DFT results

GGA-PBEsol gives Cr2Mn3Al (space group P4/mmm) (biaxial ε_∥ = -0.75%, (100) plane) a volume of 11.0 Å³ per atom. PET-MAD-S 1.6 (machine-learned potential) predicts that ZrTi3B2 (space group P-1) (+0.75% biaxial strain in the (100) plane) has a volume of 14.4 Å³ per atom. MACE-MPA-0 (machine-learned potential) predicts that CoAl2 (space group Fddd) has a volume of 13.7 Å³ per atom. GGA-PBEsol predicts that Mg3PdGa3Sn2 (space group P-62m) has a volume of 20.0 Å³ per atom. r²SCAN predicts that MgTaVO6 (space group Cm) has a volume of 11.7 Å³ per atom. When CaNiN (P42/mmc) is measured, the volume is 14.98 Å³/atom (diffraction). optB86b-vdW predicts that CaNiN (space group P42/mmc) has a volume of 14.6 Å³ per atom. Experimentally, Ga2S3 (Cc) has a volume of 21.34 Å³/atom (294 K, diffraction). GGA-PBEsol gives Ga2S3 (gallium(III) sulfide) (space group I4_1md) a volume of 24.3 Å³ per atom. optPBE-vdW predicts that LaFe2Ga (space group P63/mmc) (remark: doubtful) has a volume of 19.4 Å³ per atom. GGA-PBEsol predicts that CaTlInPbCl6 (space group R3) has a volume of 30.8 Å³ per atom. HSE06+D3 predicts that Sc2Si4O11 (space group P-1) has a volume of 14.5 Å³ per atom. GFN1-xTB (tight binding) predicts that Ga5P3As2 (space group C2) has a volume of 23.0 Å³ per atom. HSE gives Pb2Hg2SSe3 (space group R3m) a volume of 33.1 Å³ per atom. HSE gives La8Pt2Se2TeS3 (space group C2/m) (-2.25% biaxial strain in the (100) plane) a volume of 26.9 Å³ per atom. PET-OMAD-S (machine-learned potential) gives Hg5Zn2Se3Te4 (space group R3m) a volume of 30.2 Å³ per atom. HSE12s predicts that In4CuO7 (space group C2/m) (at 16 GPa) has a volume of 10.8 Å³ per atom. r²SCAN predicts that Mo2NiCuAl6 (space group Amm2) has a volume of 14.0 Å³ per atom. SevenNet-l3i5 (machine-learned potential) gives Cs3NbO4 (space group I-42m) a volume of 28.3 Å³ per atom. r2SCAN+D3(BJ)-ATM predicts that Hf5ZrGa2O2 (space group Amm2) has a volume of 16.2 Å³ per atom. GGA-PBEsol predicts that Ti2Nb2CN (space group P3m1) has a volume of 13.0 Å³ per atom. PET-OMat-S (machine-learned potential) predicts that Ag7Ni2 (space group Fmmm) has a volume of 16.2 Å³ per atom. EAM (force field) predicts that Pt2NiCo3 (space group C2/m) has a volume of 12.1 Å³ per atom. r²SCAN gives Ag2CuNTe4 (space group P-42_1m) a volume of 25.6 Å³ per atom. GGA-PBEsol gives Pb3CdS2Se2 (space group R3m) a volume of 25.4 Å³ per atom. PET-OMat-S (machine-learned potential) predicts that AgCdF3 (space group Pm-3m) has a volume of 17.2 Å³ per atom. r²SCAN predicts that Cs2AgSbF6 (space group Fm-3m) has a volume of 19.7 Å³ per atom. OFR2 gives VMnPd6 (space group P4/mmm) (pressure: 10 GPa) a volume of 13.6 Å³ per atom. PET-OMAD-S (machine-learned potential) gives GeHfO3 (space group Pm-3m) (pressure: 3 GPa) a volume of 13.1 Å³ per atom. PET-OMat-S (machine-learned potential) predicts that K2MnF5 (potassium pentafluoromanganate(III)) (space group P4/mmm) (remark: not the ground state) has a volume of 18.3 Å³ per atom. GGA-PBEsol gives Cu8Ge (space group I4/mmm) (pressure: 5 GPa) a volume of 11.5 Å³ per atom. r²SCAN predicts that Mg2CdY3Cu3 (space group Amm2) (-0.75% biaxial strain in the (001) plane) has a volume of 20.9 Å³ per atom. Experimentally, CsIn3 (I-4m2) has a volume of 34.77 Å³/atom (diffraction). GGA-PBEsol predicts that CsIn3 (space group I-4m2) has a volume of 34.3 Å³ per atom. MS-B86bl predicts that CaCuOSe (space group P4/nmm) has a volume of 20.5 Å³ per atom.